Simulation summary

crystal	symmetry	case	experiment	functional	remark	result
Hf2 Ru1 Ta2	I4/mmm	-	-	HSE06	-	density of electronic states g(E) within roughly 0.2 eV on either side of the Fermi level 0.898 states/eV per atom
Co1 Cu1 Pd1	Imm2	-	-	r²SCAN	-	magnetization M 0.76 μ_B/atom
Bi1 Cd1 I1 O2	I4mm	-	Bi1 Cd1 I1 O2 (alloy, I4/mmm): band gap 2.52 eV (nanostructure, optical absorption edge)	SOGGA11	-	theoretical lowest direct band-gap energy E_dir 1.969 eV
Ca1 Cd1 Pt2 Sr1	Imm2	-	-	r2SCAN+SOC	-	mean atomic volume 23.5 A^3/atom
Ca1 Se4 Sn1 Tl2	I-42m	-	-	HSE06	-	mean atomic volume 29.9 A^3/atom
C4 Ca3 Fe4 La1	I4mm	-	-	PBEsol	-	mean atomic volume 15.9 A^3/atom
Co5 Ga1	Cmmm	-	-	PBEsol	-	bulk modulus B0 213 GPa
Hf2 Nb1 Rh6 Zn3	Immm	-2.25% strain along [010], no Poisson relaxation	-	PBEsol	-	minimum optical phonon frequency ω_min at the Γ point (imaginary modes negative) 69.59 cm^-1
C1 Hf5	R-3m	-	-	rVV10	-	ΔEf -0.27 eV per atom
Ge1 Mn2 Pt1	P4/mmm	-	-	HSE12	without LO-TO splitting	ω_max(Γ) 238 cm^-1
BiSbTe2I2	Pm	-	-	HSE06+D3	-	theoretical Eg 1.49 eV
C3 Nb5 Ta1	R3	-	-	PET-MAD-S 1.6 (machine-learned potential)	-	minimum optical phonon frequency ω_min at the Γ point (imaginary modes negative) 131.9 cm^-1
LiCuZnSnS2Se2	P1	-	-	HSE06	-	theoretical Eg 1.63 eV
WInO4	P21/c	-1.2% uniaxial strain along [100]	-	HSE06	-	density of electronic states g(E) within roughly 0.4 eV on either side of the Fermi level 0.315 states/eV per atom; ΔE vs. the undeformed cell 0.815 meV/atom; uniaxial stress (+ tensile, − compressive) -1.813 GPa
N2 Sr1 Ta1	R-3m	in the unit cell of CaTaN2	-	PBEsol	-	density of electronic states g(E) within roughly 0.2 eV on either side of the Fermi level 0.317 states/eV per atom; avg. Fermi velocity vF 6.139 10⁵ m/s
Br2 Cd1 Cl2 K2	C2/m	-	-	LDA	-	mean atomic volume 28.1 A^3/atom
Ge2 Lu1 Pd2	I4/mmm	-	-	MS2	-	density of electronic states g(E) within roughly 0.2 eV on either side of the Fermi level 0.500 states/eV per atom
As1 Ge1 V1	I4mm	-	-	HSE06	-	ΔEf -0.22 eV per atom
Cu1 Ge1 P2	I-42d	(001)-plane biaxial strain: +2%	-	HSE12	-	minimum optical phonon frequency ω_min at the Γ point (imaginary modes negative) 100.8 cm^-1
SrZnCdF6	P312	+1% biaxial strain in the (0001) plane	-	r²SCAN	-	low-frequency dielectric constant 8.3
ordered Sn0.125Si0.875	I-42m	(001)-plane biaxial strain: -3%	-	r²SCAN	-	ΔE vs. the undeformed cell 21.03 meV/atom; average in-plane stress (tensile positive) -5.382 GPa
Ag1 Cu1 Mg1 Sn1 Te4	I-4	-	-	r²SCAN	-	mean atomic volume 31.7 A^3/atom
Al2 S2 Te1	Cc	-	-	r²SCAN	-	ΔEf -0.97 eV per atom
KCs2F3	I4/mmm	-	-	PBEsol	-	minimum optical phonon frequency ω_min at the Γ point (imaginary modes negative) -125.2 cm^-1; mean electronic dielectric constant ε∞ 2.119; n∞ (orientational average) 1.456; optical anisotropy Δn (ne − no) -0.021
Ca1 Cu2 Sn2	C2/m	in the unit cell of SrCu2Sn2	-	r²SCAN	without LO-TO splitting	ω_max(Γ) 202 cm^-1
HfGeO4 (hafnium germanate)	C2/m	-	-	HSE06	-	theoretical density 6.801 g/cm^3; ⟨dNN⟩ 1.832 Å; cell length a 12.00 Å; unit-cell parameter b 3.865 Å; length of lattice vector c 7.136 Å; β (conventional cell) 111.6 deg
As2 Ba1 La1 Ni2	P-3m1	-	-	PBEsol	-	stiffness matrix element C33 122.6 GPa; stiffness matrix element C44 38.70 GPa; intraband plasma frequency ωp (isotropic average) 3.191 eV; ħω_p,ab 3.868 eV; product of resistivity and electron mean free path, averaged over directions 24.10 10⁻¹⁶ Ω m²; product of resistivity and electron mean free path in the ab plane 16.46 10⁻¹⁶ Ω m²
Ga5 Zn3	R-3m	-	-	r²SCAN	-	cell length a 6.242 Å; length of lattice vector c 11.89 Å; theoretical density 6.762 g/cm^3; ⟨dNN⟩ 2.679 Å
Bi1 In2 Sb1 Te6	Pm	(001)-plane biaxial strain: +1.5%	-	r2SCAN+D3(BJ)	without LO-TO splitting	ω_max(Γ) 157 cm^-1
Cu2 In1 Rh3	P4/mmm	-	-	MS-PBEl	doubtful: it includes the strain energy of another functional's geometry	ΔEf -0.03 eV per atom
Hf1 Se1 Te2	P21/m	-	-	HSE06+D3(BJ)	-	density of electronic states g(E) within roughly 0.4 eV on either side of the Fermi level 0.173 states/eV per atom; energy relative to the composition-weighted average of HfSe3 and HfTe3 in their P21/m forms -7.949 meV/atom
HfCuSi2	P4/nmm	-2.4% biaxial strain in the (001) plane	-	r²SCAN	-	density of electronic states g(E) within roughly 0.2 eV on either side of the Fermi level 0.325 states/eV per atom; ΔE vs. the undeformed cell 14.37 meV/atom; average in-plane stress (tensile positive) -6.739 GPa